DFT results

Heusler Co₂MnGa (space group Fm3̄m)
functional: r2SCAN meta-GGA
bulk elastic modulus: 188 GPa

trigonal In₃Al₃PAs₅ (space group P3m1)
functional: PET-OMat-S (machine-learned potential)
bulk elastic modulus: 58 GPa

cubic Li₂TlAl (space group Fm3̄m)
functional: vdW-DF2
bulk elastic modulus: 25 GPa

wurtzite AlSb
functional: GGA-PBE
bulk elastic modulus: 49 GPa
experiment: AlSb (zincblende, F-43m): bulk modulus 59 GPa

cubic W (space group Im3̄m)
functional: DFT-LDA
bulk elastic modulus: 337 GPa
experiment: bulk modulus 308 GPa (bcc)

Cu2HgSiTe4 (space group Aem2)
functional: DFT-LDA
bulk elastic modulus: 59 GPa

trigonal Cd₂SeTe (space group P3m1)
functional: DFT-LDA
bulk elastic modulus: 49 GPa

bcc Fe (space group Im-3m)
functional: CHGNet 0.3.0 (machine-learned potential)
bulk elastic modulus: 109 GPa
experiment: bulk modulus 166.9 GPa (single crystal, from literature single-crystal elastic constants)